compound  symmetry  method  result  observed
Ba2ThHfO6  I4/m  r2SCAN  in-plane electron effective mass m*ab 0.96 m0; electron effective mass along [001] 0.78 m0  -
CeAgTeS  R-3m  r2SCAN+rVV10  cell volume per atom 27.1 Å^3/atom  -
hexagonal BaNi5  P6/mmm, #191  r2SCAN  D(EF) 0.83 per eV per atom  -
tetragonal MnCu3  I4/mmm, #139  r2SCAN  D(EF) 0.26 per eV per atom  -
orthorhombic PbO  Cmcm, #63  r2SCAN+rVV10  cell volume per atom 19.1 Å^3/atom  PbO (P4/nmm): volume 19.84 Å³/atom (diffraction)
orthorhombic V15Au  Pmmm, #47  r2SCAN  K0 194 GPa  -
monoclinic Rb3AgF6  P21/c, #14  r2SCAN  4p-projected electron count per Rb site in the occupied bands 6.0; band center ε_4p − E_VBM of occupied Rb states -8.06 eV; 4d-projected electron count per Ag site in the occupied bands 8.9; band center ε_4d − E_VBM of occupied Ag states -3.42 eV; 2p-projected electron count per F site in the occupied bands 5.7; band center ε_2p − E_VBM of occupied F states -2.06 eV  -
rhombohedral K2PbTe3O12  R-3m, #166  r2SCAN  E_f -1.27 eV atom⁻¹  -
tetragonal CeRuPO  P4/nmm, #129  r2SCAN  interband contribution to ε2 at 0.5 eV 24; interband contribution to ε2 at 0.75 eV 23; interband contribution to ε2 at 1 eV 14; interband contribution to ε2 at 1.25 eV 14; interband contribution to ε2 at 1.5 eV 17; interband contribution to ε2 at 2 eV 12  -
tetragonal Ni4PtCu4  I4/mmm, #139  r2SCAN  calculated energy band gap 0.00 eV  -
tetragonal Ba2Pt4InSb3  P-4m2, #115  r2SCAN  real part ε1 of the complex permittivity for 633 nm light -2.9; imaginary part of the dielectric constant at a wavelength of 633 nm 16  -
monoclinic AgTcBr5  C2/c, #15  r2SCAN+rVV10  valence-band separation Ev1 − Ev2 within the VBM spin channel 0.16 eV  -
tetragonal La2Fe3CoSi4  P-4m2, #115  r2SCAN  average QTAIM atomic volume of La 20.4 Å³; average QTAIM atomic volume of Fe 13.8 Å³; average QTAIM atomic volume of Co 14.2 Å³; average QTAIM atomic volume of Si 18.1 Å³  -
SrCu2Bi2  P21/m  r2SCAN+rVV10  density of states at the Fermi energy including spin-orbit interaction 0.27 per eV per atom  -
hexagonal CaRh2Ge  P63/mmc, #194  r2SCAN  cell volume per atom 17.3 Å^3/atom  -
trigonal Rb2Ge4O7  P-3m1, #164  r2SCAN  K0 55 GPa  -
triclinic NaMg2V3O10  P-1, #2  r2SCAN  electron effective mass at 5° from the a axis 19 m0  -
triclinic Ni2CrSe4  P-1, #2  r2SCAN  magnetization M 0.00 μB/atom  -
C16H12  P21/c  r2SCAN with spin–orbit coupling  valence-band spin-splitting energy 0.00 meV; linear-in-k valence-band spin-splitting parameter 0.00 eV Å; conduction band spin-splitting energy 0.00 meV; linear spin-splitting coefficient of the conduction band 0.00 eV Å  -
Zr4SnGeC2  P-6m2  r2SCAN  avg. Bader charge (Zr) 1.64 e; avg. Bader charge (Sn) -0.99 e; avg. Bader charge (Ge) -1.19 e; avg. Bader charge (C) -2.19 e  -
tetragonal Sc2AuAlC  P4/mmm, #123  r2SCAN  cell volume per atom 16.1 Å^3/atom  -
hexagonal Hf3CoAl3Si2  P-62m, #189  r2SCAN  interband contribution to ε2 at 3 eV 18; interband contribution to ε2 at 5 eV 12  -
rhombohedral CaMg2Au4In  R-3m, #166  r2SCAN  E_f -0.55 eV atom⁻¹  -
trigonal NaAgSiF6  P312, #149  HSE06  calculated energy band gap 5.11 eV  -